| formula | symmetry | system | method | remark | calculated E_gap [eV] | lab value |
|---|---|---|---|---|---|---|
| Cd5S3SeTe | Imm2, orthorhombic | - | DD-RSH-CAM | - | 1.68 | - |
| Mg5In | P-62m, hexagonal | - | PBEsol | - | 0.00 | - |
| zircon DyVO4 | - | - | PBEsol+U | - | 3.11 | band gap = 3.65 eV (powder, diffuse reflectance) |
| BaAlGaB2O7 | R3, rhombohedral | uniaxial [11-20] strain of +2.4% | HSE06 | - | 6.08 | - |
| GaAl2N3 | P-3m1, trigonal | uniaxial [11-20] strain of +2% | HSE06 | - | 3.93 | GaAl2N3 (alloy, P63mc): band gap = 4.87 eV (film, optical transmittance and reflectance) |
| CoZnI3Br | P1, triclinic | - | r2SCAN+D3(BJ) | - | 1.72 | - |
| Na3TeF | Pm-3m, cubic | at a pressure of 4 GPa | PBEsol | - | 2.66 | - |
| Cs2BaCl2Br2 | I4/mmm, tetragonal | - | HSE06 | - | 5.40 | - |
| LuAlO3 | R-3c, rhombohedral | - | HSE06 | - | 6.95 | - |
| Cu2In | C2/c, monoclinic | - | HSE12s | - | 0.00 | - |
| Cu2HgTiSe2Te2 | Fmm2 | - | v2-sregTM | doubtful: the gap is so narrow that the bands may be crossed or inverted | 0.08 | - |
| wulfenite (PbMoO4) | I41/a, tetragonal | at a pressure of 3 GPa | PBEsol | - | 2.35 | - |
| AlPS4 | I-4, tetragonal | +0.5% isotropic strain within the (001) plane | B1WC | - | 3.53 | - |
| Ga5As4Sb | R3m | at 3 GPa | HSE06 | - | 0.64 | - |
| ordered Rh5Zn0.5Cd0.5 | I4/mmm, tetragonal | - | HSE06 | - | 0.00 | - |
| MgCd4S2Te3 | R3m | - | PBEsol+D3(BJ) | - | 0.16 | - |